Computed values

Compound & Symmetry & System & Theory & Remark & Result & measured \\
\hline
zirconium-doped rocksalt AlN, dopant site fraction 12.5%, compensating cation-vacancy site fraction 4.17% & - & stress-free, one quasi-random Al40Zr6N48 cell & DFT (LDA) & not checked against measurements & a-axis lattice constant 4.109 Å & - \\
wurtzite AlN with La on 33.3% of the cation sites & - & stress-free, one quasi-random Al32La16N48 cell & DFT (LDA) & not checked against measurements & a-axis lattice constant 3.347 Å; c 5.349 Å & - \\
random zinc-blende Zn0.667Mg0.333Se alloy & - & - & DFT-r2SCAN & - & lattice parameter (a) 5.761 Å; mean first-neighbor Mg-Se distance 2.557 Å; mean first-neighbor Se-Zn distance 2.465 Å & - \\
cubic rocksalt (B1) AlN with magnesium and tin substituting 4.17% and 4.17% of the cations, respectively & - & stress-free, one quasi-random Al44Mg2Sn2N48 cell & DFT-PBEsol & not checked against measurements & a-axis lattice constant 4.085 Å & - \\
LaPt$_4$Ge$_{12}$ & Im$\bar{3}$ & - & DFT-r2SCAN & - & cell parameter a 8.659 Å & a = 8.623 Å (filled skutterudite) \\
anatase TiO2 with 1 B for Ti and 1 F for O in 8 formula units & - & lowest arrangement found, stress-free, space group P1, the ideal anatase cell's axes a ≤ b & DFT-PBEsol & not checked against measurements & a-axis lattice constant 3.777 Å; lattice parameter b 3.792 Å; lattice constant c 9.457 Å; cell volume divided by the number of formula units 33.85 Å^3; maximum deviation from 90° of the angles between lattice vectors 1.8 deg & - \\
yttrium-doped HfO$_2$ in the polar Pca2_1 phase, Y on 6.25% of cation sites with compensating V_O on 1.56% of O sites & - & (111) film at +1% biaxial strain, one quasi-random Hf30Y2O63 cell & r2SCAN+rVV10 & not checked against measurements & a-axis lattice constant 5.263 Å; lattice constant b 5.056 Å; c 5.093 Å & - \\
polar orthorhombic (Pca21) HfO$_2$ with La on 12.5% of the cation sites and Mo on 6.25% of the cation sites & - & stress-free, one quasi-random Hf26La4Mo2O64 cell & DFT (LDA) & not checked against measurements & a-axis lattice constant 5.259 Å; lattice constant b 5.060 Å; c 5.076 Å & - \\
Os2Al3 & I4/mmm & - & DFT-r2SCAN & - & cell parameter a 3.106 Å; lattice constant c 14.172 Å & a = 3.106, c = 14.184 Å \\
CaZrO$_3$ (perovskite) & - & (001) film at +1% biaxial strain, space group P21/m, pseudocubic axes a ≤ b & r2SCAN+rVV10 & not checked against measurements & a-axis lattice constant 4.039 Å; lattice parameter b 4.039 Å; lattice constant c 3.977 Å; cell volume divided by the number of formula units 64.86 Å^3; mean metal–anion–metal bridging angle between octahedra 145.3 deg; maximum deviation from 90° of the angles between lattice vectors 2.0 deg & - \\
SrTiO$_3$ (perovskite, 8 f.u. cell, 4 Ba in place of Sr) & - & one quasi-random cell, (001) film at -1% biaxial strain, space group P42mc, pseudocubic axes a ≤ b & r2SCAN+rVV10 & not checked against measurements; for one orientation of the dopants & a-axis lattice constant 3.911 Å; lattice parameter b 3.911 Å; lattice constant c 4.008 Å; cell volume divided by the number of formula units 61.29 Å^3; mean metal–anion–metal bridging angle between octahedra 174.0 deg & - \\
zinc blende AlN with Be on 4.17% of the cation sites and O on 4.17% of the anion sites & - & stress-free, one quasi-random Al46Be2N46O2 cell & DFT-r2SCAN & not checked against measurements & a-axis lattice constant 4.357 Å & - \\
layered hexagonal AlN (layers constrained to be planar) with 41.7% of all cations replaced by Sc, exclusively in alternate basal planes & - & stress-free, Al28Sc20N48 cell & r2SCAN+rVV10 & - & a-axis lattice constant 3.480 Å; c 4.308 Å & - \\
rutile modification of TiO$_2$ & - & (001) film at -1% biaxial strain, space group P42/mnm, the ideal rutile cell's axes a ≤ b & DFT-PBEsol & not checked against measurements & a-axis lattice constant 4.547 Å; lattice parameter b 4.547 Å; lattice constant c 2.958 Å; cell volume divided by the number of formula units 30.58 Å^3 & - \\
rutile-type TiO$_2$ with 1 substitutional Mg on the Ti sublattice and 2 interstitial H per 8-formula-unit cell & - & lowest arrangement found, stress-free, space group Cm, the ideal rutile cell's axes a ≤ b & DFT (LDA) & not checked against measurements & a-axis lattice constant 4.474 Å; lattice parameter b 4.691 Å; lattice constant c 2.934 Å; cell volume divided by the number of formula units 30.79 Å^3; maximum deviation from 90° of the angles between lattice vectors 1.0 deg & - \\
wurtzite-type Al$_{0.75}$Sc$_{0.25}$N substituted with magnesium on 18.8% of the cation sites and compensating nitrogen vacancies on 6.25% of the nitrogen sites & - & stress-free, one quasi-random Al27Sc12Mg9N45 cell & r2SCAN+rVV10 & not checked against measurements & a-axis lattice constant 3.346 Å; c 4.755 Å & - \\
CdHfO$_3$ (perovskite) & - & stress-free, space group R3c, pseudocubic axes a ≤ b ≤ c & DFT (LDA) & this method missed its lab check & a-axis lattice constant 3.955 Å; lattice parameter b 3.955 Å; lattice constant c 3.956 Å; cell volume divided by the number of formula units 61.73 Å^3 & - \\
D022 TaPd$_3$ & - & - & RPBE & - & cell parameter a 3.954 Å; lattice constant c 8.122 Å & a = 3.89 Å (TiAl3 type (DO22)) \\
iron-doped ZrO$_2$ in the polar Pca2_1 phase, Fe on 6.25% of cation sites with compensating V_O on 1.56% of O sites & - & stress-free, one quasi-random Zr30Fe2O63 cell & DFT-HSE06 & not checked against measurements & a-axis lattice constant 5.259 Å; lattice constant b 5.045 Å; c 5.081 Å & - \\
anatase TiO$_2$:Zn,W (1 Zn and 1 W at Ti sites, 8-formula-unit cell) & - & lowest arrangement found, stress-free, space group P-42m, the ideal anatase cell's axes a ≤ b & r2SCAN+rVV10 & not checked against measurements & a-axis lattice constant 3.780 Å; lattice parameter b 3.780 Å; lattice constant c 9.697 Å; cell volume divided by the number of formula units 34.64 Å^3 & - \\
wurtzite AlN with Mg on 16.7% of the cation sites and Si on 16.7% of the cation sites & - & (0001) film at +3% biaxial strain, one quasi-random Al32Mg8Si8N48 cell & DFT-PBEsol & not checked against measurements & a-axis lattice constant 3.220 Å; c 4.887 Å & - \\
YVB$_4$ & Pbam & axes c < a < b & DFT-r2SCAN & - & cell parameter a 6.003 Å; lattice parameter b 11.620 Å; lattice constant c 3.440 Å & - \\
GaN (wurtzite), Be content 25% and Hf content 25% of cation sites & - & stress-free, one quasi-random Ga24Be12Hf12N48 cell & DFT-r2SCAN & not checked against measurements & a-axis lattice constant 3.232 Å; c 5.000 Å & - \\
rutile-type TiO$_2$ with 1 Si substituted for Ti per 8 formula units & - & (110) film at +2% biaxial strain, space group P1, the ideal rutile cell's axes a ≤ b & DFT-PBEsol & not checked against measurements; for one orientation of the dopants & a-axis lattice constant 4.567 Å; lattice parameter b 4.569 Å; lattice constant c 2.972 Å; cell volume divided by the number of formula units 30.99 Å^3; maximum deviation from 90° of the angles between lattice vectors 1.5 deg & - \\
AlN (wurtzite), Mg content 16.7% and Ti content 16.7% of cation sites & - & (0001) film at -3% biaxial strain, one quasi-random Al32Mg8Ti8N48 cell & DFT-r2SCAN & not checked against measurements & a-axis lattice constant 3.094 Å; c 5.139 Å & - \\
cubic rocksalt (B1) AlN with magnesium and zirconium substituting 12.5% and 12.5% of the cations, respectively & - & stress-free, one quasi-random Al36Mg6Zr6N48 cell & DFT-r2SCAN & not checked against measurements & a-axis lattice constant 4.172 Å & - \\
B3-type AlN with cation-site occupancies of 33.3% Ca and 16.7% Ta & - & stress-free, one quasi-random Al24Ca16Ta8N48 cell & DFT (LDA) & not checked against measurements & a-axis lattice constant 4.680 Å & - \\
cubic rocksalt (B1) AlN with calcium and zirconium substituting 25% and 25% of the cations, respectively & - & stress-free, one quasi-random Al24Ca12Zr12N48 cell & DFT (LDA) & not checked against measurements & a-axis lattice constant 4.416 Å & - \\
rock salt GaN with Ca on 25% of the cation sites and Zr on 25% of the cation sites & - & stress-free, one quasi-random Ga24Ca12Zr12N48 cell & DFT-r2SCAN & not checked against measurements & a-axis lattice constant 4.590 Å & - \\
GaN with dual cation substitution by Zn (4.17%) and Hf (4.17%) in the layered-hexagonal (h-BN-type) phase, layers held planar & - & stress-free, one quasi-random Ga44Zn2Hf2N48 cell & DFT-PBEsol & not checked against measurements & a-axis lattice constant 3.327 Å; c 4.722 Å & - \\
a (001) superlattice of rock-salt SrO and BaO & - & 2 and 1 cation planes in turn, stress-free, space group I4/mmm, pseudocubic axes a ≤ b & DFT (LDA) & not checked against measurements & a-axis lattice constant 5.213 Å; lattice parameter b 5.213 Å; lattice constant c 5.200 Å; cell volume divided by the number of formula units 35.32 Å^3 & - \\
anatase TiO$_2$:Zn,Ta (1 Zn and 2 Ta at Ti sites, 8-formula-unit cell) & - & lowest arrangement found, stress-free, space group Cm, the ideal anatase cell's axes a ≤ b & r2SCAN+rVV10 & not checked against measurements & a-axis lattice constant 3.797 Å; lattice parameter b 3.808 Å; lattice constant c 9.811 Å; cell volume divided by the number of formula units 35.47 Å^3; maximum deviation from 90° of the angles between lattice vectors 0.1 deg & - \\